Crystal, Symmetry, Case, experimental value, Functional, Remark, Net moment [μB/atom]
CrAu3, Pm-3m, -, -, HSE06, -, 1.17
FeNi3S4, P-43m, -, -, r2SCAN+rVV10, doubtful, 0.03
Sc₃Ti₃W₂Zn₄, "I4/mmm, tetragonal", -, -, HSE06, -, 0.09
O₃V, "P6₃22, hexagonal", -, -, r2SCAN, -, 0.25
AlCaCo₃Zn, "P2/m, monoclinic", -, -, r2SCAN, -, 0.67
Cr₂O₆SbSc, "R3, rhombohedral", -, -, optB86b-vdW, not the ground state, 0.60
Fe2Ga2S5, P-3m1, "+2.4% uniaxial strain along [11-20], other dimensions held", -, optB86b-vdW, not the ground state, 0.82
Fe3Ge, Fm-3m, -2.4% uniaxial strain along [111], unstrained Fe3Ge (Fm-3m): saturation moment per atom 1.323 μB (saturation magnetisation), PBEsol+SOC, -, 1.38
FeMn₂Nb₃Ru₆, "Immm, orthorhombic", -, -, r2SCAN, -, 1.12
AgAuTi, "I4mm, tetragonal", -, -, MN15-L, -, 0.24
V3S4Se2, P3m1, on the lattice of Sn3S4Se2, -, PBEsol+SOC, -, 0.37
GeSn₅V₆, "P3m1, trigonal", -, -, MS-B86bl, "doubtful: the run may have ended in a false, metastable or unconverged electronic or spin state", 0.31
NbSiTb, "P4/nmm, tetragonal", -, -, HSE06, -, 2.28
ScCo2Sn, Fm-3m, +3% biaxial strain in the (001) plane, unstrained ScCo2Sn (Fm-3m): saturation moment per atom 0.255 μB (at 4.2 or 5 K), LDA, -, 0.26
AuMn₃N, "P-4m2, tetragonal", -, -, HSE06, -, 0.00
ordered VSe₁.₅Te₀.₅, "P-6m2, hexagonal", constrained to the Mo₂Se₃Te lattice, -, LDA, -, 0.20